Calculated properties

Q: What does PET-OMat-S (machine-learned potential) give for Ba2ScO3F (space group P4/nmm) (-2.4% uniaxial strain along [001])?
A: The V/N is 17.2 Å^3/atom.

Task: estimate the PET-OMAD-S (machine-learned potential) result for In2Te (space group Cmcm) (-1% biaxial strain in the (100) plane).
Answer: V/N 28.7 Å^3/atom

Task: estimate the r²SCAN result for ZnSiN2 (zinc silicon nitride) (space group #156).
Answer: V/N 10.5 Å^3/atom

Q: What does LDA give for ZrN (zirconium nitride) (space group #189)?
A: The V/N is 12.7 Å^3/atom.
Measurements on ZrN (Fm-3m) find a volume of 11.99 Å³/atom (diffraction).

Q: What does r²SCAN give for PbMgCd2Zn2Se6 (space group #8)?
A: The V/N is 26.8 Å^3/atom.

Task: estimate the r2SCAN+D3(BJ) result for LaTeCl (space group #59).
Answer: V/N 37.3 Å^3/atom

Task: estimate the r²SCAN result for Rb2NaZrOF5 (space group #107).
Answer: V/N 16.5 Å^3/atom

Task: estimate the PET-OMat-S (machine-learned potential) result for Pb3MgZnTe5 (space group #160).
Answer: V/N 31.3 Å^3/atom

Task: estimate the GGA-PBEsol result for SiGe (space group #44) (biaxial ε∥ = -1.6%, (001) plane).
Answer: V/N 22.0 Å^3/atom

Task: estimate the optB88-vdW result for MgCdZn2Te4 (space group #38).
Answer: V/N 32.7 Å^3/atom

Task: estimate the r²SCAN result for MgCu2SiSTe3 (space group #8).
Answer: V/N 25.2 Å^3/atom

Task: estimate the r²SCAN result for Ba3Ca5Cd2 (space group #1).
Answer: V/N 42.9 Å^3/atom